First-principles data

Within SevenNet-0 (machine-learned potential), MoCoCu2 intermetallic (Amm2, no. 38) (uniaxial [100] strain of +3%) is found to have a cell volume per atom of 13 A^3/atom.

Within PBEsol, Na3InF6 (sodium indium fluoride) (Fm-3m, no. 225) is found to have a cell volume per atom of 15 A^3/atom.

cubic ZnSe was studied in PBE+D3, where its theoretical band gap equals 1.3 eV. When it is measured, the band gap is 2.82 eV.

phenacite-type Ge3N4 was studied in PBE, where its a equals 8.129 Å, its lattice constant c equals 3.114 Å, its mass density equals 5.104 g cm⁻³ and its avg. NN distance rNN equals 1.854 Å. When it is measured, a = 8.028, c = 3.077 Å (β). When Ge3N4 (phase not stated) is measured, the density is 5.2 g/cm³.

VTaCN (P31m, no. 157) was studied in PET-OMat-S (machine-learned potential), where its cell volume per atom equals 10 A^3/atom.

TaNbC2 (tantalum niobium carbide) (Imm2, no. 44) was studied in r2SCAN, where its ΔEf equals -0.3 eV atom⁻¹.

NbTaN2 (niobium tantalum nitride) (P-6m2, no. 187) (in the NbVN2 lattice) was studied in MS2, where its near-Fermi-level density of states (DOS, window half-width ≈ 0.2 eV) equals 0.081 states/eV per atom.

AgScO2 (silver scandium oxide) (R3m, no. 160) (in the AgGaO2 lattice) was studied in PBE, where its avg. NN distance rNN equals 2.079 Å and its average distance from the Sc site to its 6 nearest neighbors equals 2.071 Å.

Within r2SCAN, BaBrI (F-43m, no. 216) (at 4 GPa) (remark: without LO-TO splitting) is found to have an ω_max(Γ) of 118 cm⁻¹.

Within PBE, MgTa2O6 (magnesium tantalum oxide) (P42/mnm, no. 136) is found to have an a of 4.774 Å, a lattice constant c of 9.253 Å, a mass density of 7.594 g cm⁻³ and an avg. NN distance rNN of 2.005 Å. Experiment gives it a = 4.71, c = 9.2 Å (tetragonal, FeTa2O6 type).

Within WC, Cd2SSe (P4/mmm, no. 123) (at 2 GPa) is found to have a theoretical band gap of 0.0 eV.

Within rev-vdW-DF2, TaMo2ReS8 (tantalum molybdenum rhenium sulfide) (P2/m, no. 10) (at 3 GPa) is found to have a near-Fermi-level density of states (DOS, window half-width ≈ 0.4 eV) of 0.491 states/eV per atom.